First-principles data

NbWS4 in P2/m; LDA; E_f: -1.0 eV/atom
C12H16Cl2CuN4O8 in P-1; SCAN+rVV10; calculated bandgap: 2.1 eV
H6NiO3F3 in R3m; AM05 (remark: doubtful: it includes the strain energy of another functional's geometry); E_f: -1.2 eV/atom
ZrGaZn2 in I4/mmm; RPA@r2SCAN; E_f: -0.2 eV/atom
MnPtS4 in C2/m; PBEsol+SOC; net magnetic moment μ: 0.5 Bohr magnetons per atom
Zr4PbC2Se in P-6m2; HSE; volume: 17 Å³/atom
ScCr2Ge2 in I4/mmm, (001) in-plane biaxial strain of -1%; PET-OMat-S (machine-learned potential); E_strain: 1.987 meV per atom; mean in-plane stress σ_∥ (positive = tensile): -1.930 GPa
Li5RuO4 in C2/m; TM; net magnetic moment μ: 0.3 Bohr magnetons per atom
PbGe2Br6 in C2/m; r²SCAN; mean distance between the Br site and its first-shell neighbors: 2.549 Å
Rh2CoAgAl4 in R-3m; GGA-PBEsol; volume: 13 Å³/atom
scheelite-type ScVO4 in I41/a, +1% biaxial strain in the (001) plane; SevenNet-l3i5 (machine-learned potential); volume: 11 Å³/atom [lab value: unstrained ScVO4 (I41/amd): volume = 11.72 Å³/atom (diffraction)]
Pt2NiCu3 in C2/m; r2SCAN+rVV10; E_f: -0.1 eV/atom
KMg4PAs2 in P4/mmm, 3 GPa; HSE; dilatation ΔV/V: -8.348 %
BaAs2O6 in C2/c; GGA-PBEsol; E_f: -1.8 eV/atom
Pd9Ni2Au in P4/mmm, 6 GPa; r²SCAN; net magnetic moment μ: 0.4 Bohr magnetons per atom
Nb7Ni in Im-3m; PET-OMat-S (machine-learned potential); E_f: 0.0 eV/atom